Calculated properties

zircon-type hafnium(IV) silicate (+2.4% uniaxial strain along [100]) was studied in DFT (PBEsol) (remark: doubtful), where its electron band mass equals 3.09 m_0.
ordered MgSn₀.₅Si₀.₅O₃ in R3, rhombohedral (+1.5% uniaxial strain along [0001]) was studied in MACE-MPA-0 (machine-learned potential), where its strain energy equals 1.634 meV atom⁻¹ and its axial stress under uniaxial loading (tensile positive) equals 3.304 GPa.
CdZnSSe in P3m1 (at 4 GPa) was studied in r2SCAN meta-GGA, where its lattice parameter a equals 3.954 Å, its unit-cell edge length c equals 6.690 Å, its mass density equals 5.294 g/cm^3 and its mean nearest-neighbor separation equals 2.408 Å.
ordered InP₀.₂₅As₀.₅Sb₀.₂₅ in Pmm2, orthorhombic was studied in DFT (PBEsol), where its compression modulus equals 54 GPa.
CaCo2O4 in Pnma was studied in DFT-LDA (remark: doubtful: it includes the strain energy of another functional's geometry), where its heat of formation equals -2.01 eV/atom.
tungsten rhenium sulfide (WReS₄) in P6̄m2, hexagonal was studied in PBE+D3(BJ), where its N(E) within ~0.2 eV of EF equals 0.587 states/eV per atom.
ordered Ge₀.₅Si₀.₅O₂ in Cmmm, orthorhombic was studied in GW (G0W0 from PBE), where its theoretical band gap Eg equals 5.17 eV.
TlSrLaWO₆ in F4̄3m, cubic (on the lattice of KSrLaWO6) was studied in HSE06@PBE, where its theoretical band gap Eg equals 3.55 eV.
HfSi₇C₈ in P3m1, trigonal was studied in DFT (PBE), where its direction-averaged hole mass mh (harmonic mean) equals 0.887 m_0.
Within SCAN, ordered Mg₀.₆Zn₀.₄O in R3̄m, rhombohedral (remark: doubtful: it includes the strain energy of another functional's geometry) is found to have a heat of formation of -2.47 eV/atom.
Within r2SCAN meta-GGA, In₆PAs₅ in Cm, monoclinic is found to have a lattice parameter a of 18.69 Å, a b of 4.299 Å, a unit-cell edge length c of 8.599 Å, a mass density of 5.406 g/cm^3, a mean nearest-neighbor separation of 2.616 Å and a lattice angle β of the conventional cell of 103.3 °.
Within DFT (PBE), ordered In₀.₅Ga₀.₅AlSe₃ in R3, rhombohedral (+2.4% biaxial strain in the (0001) plane, other dimensions held) is found to have a strain energy of 12.42 meV atom⁻¹ and a half-trace of the in-plane stress tensor (compression negative) of 3.546 GPa.
Within DFT (PBEsol), Ag3Cu3Sn2 in Pmm2 (+1.5% biaxial strain in the (001) plane, other dimensions held) is found to have a N(E) within ~0.2 eV of EF of 0.265 states/eV per atom, a strain energy of 4.857 meV atom⁻¹ and a half-trace of the in-plane stress tensor (compression negative) of 3.301 GPa.
Within DFT (PBE), cubic perovskite caesium lead bromide is found to have a theoretical minimum vertical band gap of 1.784 eV.
ordered Ba₀.₅Ca₀.₅Cd₂Sb₂ in P2/m, monoclinic (+3% uniaxial strain along [010]) was studied in PET-OMat-S (machine-learned potential), where its strain energy equals 4.263 meV atom⁻¹ and its axial stress under uniaxial loading (tensile positive) equals 1.439 GPa.
Within DFT (PBE), layered hexagonal aluminium nitride (+2.4% uniaxial strain along [0001]) is found to have an atomic volume of 10.1 Å³ per atom. Experiment gives unstrained AlN (P63mc) a volume of 10.43 Å³/atom (diffraction).
B1 indium mononitride (started as Cmcm) was studied in GFN1-xTB (tight binding), where its ΔE relative to the ZB phase equals 136.7 meV atom⁻¹.
Within WC+SOC, ordered InP₀.₅Sb₀.₅ in R3̄m, rhombohedral (remark: doubtful) is found to have a mean Fermi velocity ⟨vF⟩ of 9.696 10⁵ m/s.
Within optB86b-vdW, SnGe in C2/m is found to have a theoretical band gap Eg of 0.00 eV.
GaAl₂SbAs₂ in I4̄m2, tetragonal (at 4 GPa) was studied in DFT (PBE), where its volumetric strain equals -5.852 %.
Janus SnSSe in P3m1, trigonal (+0.5% biaxial strain in the (0001) plane) was studied in GW (G0W0 from PBE), where its theoretical minimum vertical band gap equals 1.670 eV.
Within DFT (PBEsol), In₅N₂As₃ in R3m, rhombohedral (+0.8% uniaxial strain along [0001]) is found to have a theoretical band gap Eg of 0.00 eV.
Within PBE+D3(BJ), CdI2-type hafnium(IV) sulfide (+2.25% shear strain between [1-100] and [0001]) is found to have a direction-averaged hole mass mh (harmonic mean) of 0.645 m_0, a strain energy of 0.408 meV atom⁻¹ and a shear stress of 0.262 GPa.
barium strontium aluminum germanide (BaSrAl₇Ge) in P4mm, tetragonal (+1% biaxial strain in the (001) plane) was studied in DFT (PBE), where its out-of-plane strain normal to (001) equals -0.708 %.
Within DFT-LDA, ordered In₀.₅Ga₀.₃₇₅Al₀.₁₂₅N in P3m1, trigonal (-1.5% biaxial strain in the (11-20) plane) (remark: doubtful: the gap is so narrow that the bands may be crossed or inverted) is found to have a theoretical band gap Eg of 0.04 eV.
Au₃In₃N₂As₂ in P4mm, tetragonal was studied in DFT (PBEsol), where its mass density equals 9.655 g/cm^3, its mean nearest-neighbor separation equals 2.337 Å, its lattice parameter a equals 4.220 Å, its unit-cell edge length c equals 10.75 Å and its mean first-shell distance at the As site equals 3.299 Å.
tantalum niobium oxide (TaNbO₅) in P2/m, monoclinic (+1% biaxial strain in the (100) plane) was studied in r2SCAN meta-GGA, where its theoretical minimum vertical band gap equals 2.177 eV.
Ir (iridium) was studied in DFT (PBEsol), where its stiffness matrix element C44 equals 285.1 GPa, its m.p. equals 2579 K, its Poisson's ratio (Voigt–Reuss–Hill average) equals 0.243, its longitudinal sound velocity vl (polycrystalline) equals 5.614 km s⁻¹, its vt (polycrystal) equals 3.271 km s⁻¹ and its θD from elastic constants equals 447.4 K. Experimentally, it has a C44 of 270 GPa (0 K), a melting point of 2454 °C, or 2727 K (fcc), a Poisson's ratio of 0.26, a longitudinal speed of sound of 5.38 km/s (298 K), a transverse speed of sound of 3050 m/s (fcc) and a Debye temperature of 425 K (A1).
Within optB88-vdW, TaMoSeTe₃ in P3̄m1, trigonal (remark: doubtful) is found to have a N(E) within ~0.4 eV of EF of 0.453 states/eV per atom.
Within RPBE, TiWCN in R3m is found to have a heat of formation of -0.59 eV/atom.
Within DFT (PBE), MnAl2Te4 in Fmm2 is found to have a highest spin magnetic moment among all atomic sites of 4.591 μB.
SrPbCrNbO₆ in F4̄3m, cubic (-1.5% biaxial strain in the (001) plane) was studied in DFT (PBE), where its net magnetization equals 0.30 Bohr magnetons per atom.